compound & symmetry & case & theory & remark & result & measured \\
\hline
InAlO3 & R3c & - & WC & - & CBM effective mass 0.27 mₑ & - \\
SnC2Si9 & P3 & - & GGA-PBE & - & V/N 17.5 Å³/atom & - \\
C7Sn & Cm & - & r²SCAN & - & DOS near EF (about ±0.2 eV) 0.202 states/eV per atom & - \\
SnZnSe2 & R-3m & - & MACE-MPA-0 (machine-learned potential) & - & minimum optical phonon frequency ω_min at the Γ point (imaginary modes negative) 13.06 1/cm & - \\
Ta4AlTe4Se4 & F-43m & - & MACE-MPA-0 (machine-learned potential) & - & modulus of rigidity (Hill average) 28.05 GPa; E_Hill 73.27 GPa; C11 97.07 GPa; C12 45.99 GPa; C44 29.85 GPa; Hill-averaged Poisson ratio 0.306 & - \\
SiGe & P63/mmc & - & AM05 & - & DOS near EF (about ±0.2 eV) 0.360 states/eV per atom & - \\
CuSbCl4 & C2/m & - & LDA & - & minimum optical phonon frequency ω_min at the Γ point (imaginary modes negative) -67.03 1/cm & - \\
Au3Li & Pm-3m & - & optB88-vdW & - & formation energy from the elements -0.35 eV/atom & - \\
PdTaNbS6 & - & 2D sheet & PW91 & - & DOS near EF (about ±0.2 eV) 0.155 states/eV per atom & - \\
AgSn2 & P6/mmm & - & PET-OMAD-S (machine-learned potential) & - & formation energy from the elements 0.15 eV/atom & - \\
antifluorite Na2S & - & (001)-plane biaxial strain: +1.6%, cell clamped out of plane & GGA-PBE & - & calculated band gap 2.35 eV & - \\
Hg2O & Pn-3m & external pressure of 0.5 GPa & r²SCAN & doubtful & DOS near EF (about ±0.2 eV) 0.260 states/eV per atom & - \\
NaMgF3 & Cmcm & initial space group Cmcm & GGA-PBEsol & - & formation energy from the elements -3.21 eV/atom & NaMgF3 (Pnma): formation enthalpy -1702 kJ/mol (powder, 298 K, precipitation calorimetry) \\
CoNiGeSi & P21 & +1.2% strain applied along the [100] axis & PET-OMat-S (machine-learned potential) & - & V/N 12.0 Å³/atom & - \\
α-Sr3P2O8 & - & (0001)-plane biaxial strain: +1.6%, cell clamped out of plane & MACE-MPA-0 (machine-learned potential) & - & E_strain 3.991 meV atom⁻¹; average in-plane normal stress (+ tensile, − compressive) 2.909 GPa & - \\
NiFe & P-6m2 & +3% shear deformation between [1-100] and [0001] & PET-OMat-S (machine-learned potential) & - & E_strain 2.072 meV atom⁻¹; shear stress 1.956 GPa & - \\
In3Ag5O4 & C2/m & at 6 GPa & GGA-PBEsol & - & a 9.944 Å; unit cell dimension b 6.138 Å; c lattice constant 7.524 Å; density 7.711 g/cm³; ⟨dNN⟩ 2.237 Å; shortest O nearest-neighbour distance 2.070 Å & - \\
HfZr2GeO8 & P-4m2 & - & GGA-PBEsol & - & formation energy from the elements -2.99 eV/atom & - \\
Cd3Cu3P4 & P-42m & external pressure of 8 GPa & LDA & doubtful & DOS near EF (about ±0.2 eV) 0.434 states/eV per atom & - \\
WSSe & Cm & -0.8% biaxial strain parallel to (100) & GFN1-xTB (tight binding) & doubtful & CBM effective mass 0.60 mₑ & - \\
CrTiSiN & R3m & +2% biaxial strain in the (0001) plane & GGA-PBEsol & - & V/N 11.6 Å³/atom & - \\
Na4TiP2O9 & Cmme & +1% uniaxial strain along [001] & GGA-PBEsol & - & V/N 13.0 Å³/atom & - \\
monoclinic SrC2 & - & -3% strain applied along the [001] axis & LDA & - & V/N 17.9 Å³/atom & unstrained SrC2 (C2/c): volume 19.25 Å³/atom (diffraction) \\
Pd2Se3S & P21 & -1% biaxial strain parallel to (001) & rev-vdW-DF2 & - & maximum first-shell Pd–neighbour separation r_max 2.484 Å; strain perpendicular to the (001) plane 2.934 % & - \\